Calculated properties

Experimentally, C4H20Cl6Ir2O6 (P-1) has a = 7.144, b = 7.488, c = 8.636 Å (single crystal, 100 K, single-crystal X-ray diffraction, on the paper's own axes). With HSE06+D3, we obtain for C4H20Cl6Ir2O6 (space group No. 2) (ε_[100] = +3%, uniaxial) a lattice parameter a of 7.339 angstrom, a unit-cell parameter b of 7.419 angstrom, a lattice parameter c of 8.500 angstrom, a ρ of 2.952 g cm⁻³, an average nearest-neighbor distance ⟨d_NN⟩ of 1.286 angstrom and a minimum first-shell distance around C of 1.080 angstrom.
With r2SCAN, we obtain for CuAuLi8 (space group No. 88) (-1% (001) biaxial strain) a lattice parameter a of 8.713 angstrom, a lattice parameter c of 8.347 angstrom, a ρ of 3.313 g cm⁻³, an average nearest-neighbor distance ⟨d_NN⟩ of 2.694 angstrom, a minimum first-shell distance around Au of 2.734 angstrom and a distance from Au to its farthest first-shell neighbor of 2.817 angstrom.
Calculations on SrCu2O3 (space group No. 59) (ε_[001] = -3%, uniaxial) with PBEsol yield a lattice parameter a of 3.928 angstrom, a unit-cell parameter b of 11.48 angstrom, a lattice parameter c of 3.395 angstrom, a ρ of 5.701 g cm⁻³, an average nearest-neighbor distance ⟨d_NN⟩ of 2.003 angstrom and a minimum first-shell distance around Cu of 1.883 angstrom.
Calculations on Ni2AuZn (space group No. 123) with PBEsol yield a lattice parameter a of 3.759 angstrom, a lattice parameter c of 3.582 angstrom, a ρ of 12.46 g cm⁻³, an average nearest-neighbor distance ⟨d_NN⟩ of 2.596 angstrom, a minimum first-shell distance around Ni of 2.596 angstrom and a distance from Ni to its farthest first-shell neighbor of 2.658 angstrom.
Calculations on Ga4NP2As (space group No. 156) (ordering with P3m1 symmetry, 40% of pairs unlike) with r2SCAN yield a lattice parameter a of 3.737 angstrom, a lattice parameter c of 12.29 angstrom, a ρ of 4.803 g cm⁻³ and an average nearest-neighbor distance ⟨d_NN⟩ of 2.223 angstrom.
Calculations on CrCu2ZnN (space group P4/mmm) (-3% biaxial strain in the (001) plane) with PBEsol yield a lattice parameter a of 3.761 angstrom, a lattice parameter c of 3.813 angstrom, a ρ of 7.958 g cm⁻³, an average nearest-neighbor distance ⟨d_NN⟩ of 2.042 angstrom, a minimum first-shell distance around Cr of 1.906 angstrom and a distance from Cr to its farthest first-shell neighbor of 1.906 angstrom.
With HSE06, we obtain for Ga5NPAs3 (space group Cm) (at 6 GPa) a lattice parameter a of 12.42 angstrom, a unit-cell parameter b of 3.751 angstrom, a lattice parameter c of 9.172 angstrom, a ρ of 5.566 g cm⁻³, an average nearest-neighbor distance ⟨d_NN⟩ of 2.196 angstrom and a minimum first-shell distance around N of 1.944 angstrom.
With r2SCAN, we obtain for InGa6Sb5As2 (space group No. 160) (+3% (0001) biaxial strain) a lattice parameter a of 4.421 angstrom, a lattice parameter c of 72.58 angstrom, a ρ of 5.238 g cm⁻³, an average nearest-neighbor distance ⟨d_NN⟩ of 2.606 angstrom, a minimum first-shell distance around In of 2.689 angstrom and a distance from In to its farthest first-shell neighbor of 2.837 angstrom.